r²SCAN+SOC run on rhombohedral ordered Al0.4Ga0.6N (R3m) (remark: doubtful: it includes the strain energy of another functional's geometry) finished: formation energy = -1.03 eV per atom
PET-OMAD-S (machine-learned potential) run on rhombohedral PbSiSb2 (R3m) (remark: doubtful: it includes the strain energy of another functional's geometry) finished: formation energy = 0.26 eV per atom
SCAN run on monoclinic ordered Ga1.5Al0.5NP (Cm) (remark: doubtful: it includes the strain energy of another functional's geometry) finished: formation energy = -0.37 eV per atom
r²SCAN+rVV10 run on rhombohedral SnRh4As (R-3m) (remark: doubtful: it includes the strain energy of another functional's geometry) finished: formation energy = -0.32 eV per atom
vdW-DF-cx run on tetragonal Ru2LaKS6 (P4/mmm) (remark: doubtful: it includes the strain energy of another functional's geometry) finished: formation energy = -0.95 eV per atom
MACE-MPA-0 (machine-learned potential) run on In4AlGaSe6, sheet finished: formation energy = -0.57 eV per atom
PET-OMAD-S (machine-learned potential) run on monoclinic AlB2N2Sb (Cm) finished: formation energy = -0.47 eV per atom
DFT-PBE run on tetragonal Ga3Y2N5 (I4/mmm) finished: formation energy = -0.63 eV per atom
PET-OMat-S (machine-learned potential) run on trigonal FeLi2P2Te6 (P312) finished: formation energy = -0.21 eV per atom
rev-vdW-DF2 run on orthorhombic GaB7N4As4 (Pmm2) finished: formation energy = -0.07 eV per atom
DFT-PBE run on Zr2GeSiO8 (R3m) finished: formation energy = -2.74 eV per atom
r²SCAN+D3(BJ)+SOC run on trigonal AlW2N3 (P3m1) (remark: doubtful: it includes the strain energy of another functional's geometry) finished: formation energy = -0.55 eV per atom
PET-OMAD-S (machine-learned potential) run on cubic TlNb3 (Pm-3n) finished: formation energy = 0.15 eV per atom
DFT-PBEsol run on cubic W2NaO6 (Fm-3m) finished: formation energy = -2.25 eV per atom
DFT-r2SCAN run on MoPt2-type VPt2 (Immm) finished: formation energy = -0.60 eV per atom [experiment: formation enthalpy -111.6 kJ/mol (direct synthesis calorimetry at 1473 K)]
PET-OMAD-S (machine-learned potential) run on tetragonal ordered Sn0.75Ge0.25Se (P4/mmm) finished: formation energy = -0.38 eV per atom
PBE+U run on monoclinic MnCrZn2F10 (P21/c) finished: formation energy = -2.75 eV per atom
MACE-MPA-0+D3(BJ) (machine-learned potential) run on BeZn3O4 (P3m1) finished: formation energy = -1.78 eV per atom
DFT (LDA) run on monoclinic ordered Sc0.75In0.25N (P2/m) (remark: doubtful: it includes the strain energy of another functional's geometry) finished: formation energy = -1.70 eV per atom
optB88-vdW run on tetragonal CoAgCaAs2 (I-4m2) (remark: doubtful: it includes the strain energy of another functional's geometry) finished: formation energy = -0.31 eV per atom
PW91 run on Pb2HfSnO6 (P4/mmm) (remark: doubtful: it includes the strain energy of another functional's geometry) finished: formation energy = -1.96 eV per atom
DFT (LDA) run on trigonal ordered In0.25Ga0.25Al0.5P (P3m1) finished: formation energy = -0.43 eV per atom
DFT (LDA) run on tetragonal ordered Ba0.5Ca0.5MnO3 (P4/mmm) (remark: not the ground state) finished: formation energy = -2.73 eV per atom
RPBE run on orthorhombic Ti2La3N3O4 (Immm) finished: formation energy = -2.48 eV per atom
DFT-PBEsol run on tetragonal ordered Sr0.5Ca0.5SnO3 (P4/mmm) finished: formation energy = -2.25 eV per atom
DFT-PBE run on ZnAl2CGe (P3m1) finished: formation energy = 0.28 eV per atom
optB88-vdW run on rock-salt PbTe (Fm-3m) finished: formation energy = -0.45 eV per atom [experiment: formation enthalpy -70.6 kJ/mol (at 298 K)]
DFT (LDA) run on rhombohedral ZnGeS2 (R-3m) (remark: doubtful: it includes the strain energy of another functional's geometry) finished: formation energy = -0.47 eV per atom
SevenNet-0 (machine-learned potential) run on tetragonal SnKO3 (P4mm) finished: formation energy = -1.29 eV per atom
MACE-MPA-0 (machine-learned potential) run on Ru4SiGe (P-6m2) finished: formation energy = -0.09 eV per atom
RPBE run on tetragonal AlScLa2O6 (P4/mcc) (remark: doubtful: it includes the strain energy of another functional's geometry) finished: formation energy = -3.33 eV per atom
PBEsol+D3 run on trigonal Sn2GeSe6 (P-31m) (remark: doubtful: it includes the strain energy of another functional's geometry) finished: formation energy = -0.28 eV per atom